Simulation summary

We ran vdW-DF2 on L12 ZrRh₃ and found that its volume is 16.8 Å³ per atom. Measurements on it find a volume of 15.06 Å³/atom (diffraction).